Calculated properties

Crystal  Space group  experimental value  Functional  Resistivity ρ at 300 K [μΩ·cm]
Ni3Cu  Pmmm  -  DFT (PBEsol)  2.4
MgZrRh4Zn2  P4/mmm  -  DFT (r2SCAN)  9.2
Ti4MoIr3  I4/mmm  -  PBEsol + SOC  39.0
L12 Cu3Ag  Pm-3m  -  DFT (r2SCAN)  2.5
Ca2PdZn2  Immm  -  DFT (r2SCAN)  20.0
CaSc2Pd3  P4/mmm  -  DFT (r2SCAN)  10.0
Zr2Ti2C3  C2/m  -  DFT (r2SCAN)  23.0
VW4Si10  I4/mmm  -  DFT (r2SCAN)  22.0
Zr3CuO  Cmcm  -  DFT (r2SCAN)  92.0
hexagonal C40 titanium disilicide  -  TiSi2 (Fddd): resistivity = 16.9 μΩ cm (295 K)  DFT (r2SCAN)  14.0
Ta5Se2  I4/mmm  -  PBEsol + SOC  42.0
Th (thorium)  Fm-3m  resistivity = 13 μΩ cm (fcc)  PBEsol + SOC  11.0
cubic Laves phase CaPd2  -  -  DFT (r2SCAN)  20.0
Sc5SiSe4  I4/m  -  DFT (r2SCAN)  28.0
MgNiSi2  P21/m  -  DFT (r2SCAN)  13.0
Sc2MgGa2  P4/mbm  -  DFT (r2SCAN)  41.0
LaPd2Si2  I4/mmm  -  DFT (r2SCAN)  17.0
Y3Cu4Si4  Immm  -  DFT (r2SCAN)  20.0
In4Sb3Se  I-42m  -  PBEsol + SOC  53.0
Ni3InN  Pm-3m  -  DFT (r2SCAN)  25.0
Ca2YAg3  P4/mmm  -  DFT (r2SCAN)  18.0
Zr5Si4  P41212  -  DFT (r2SCAN)  82.0
Sc2Ni2In  P4/mbm  -  DFT (r2SCAN)  30.0
Cr  Pm-3n  Cr (bcc, Im-3m): resistivity = 12.9 μΩ cm (293 K)  DFT (r2SCAN)  21.0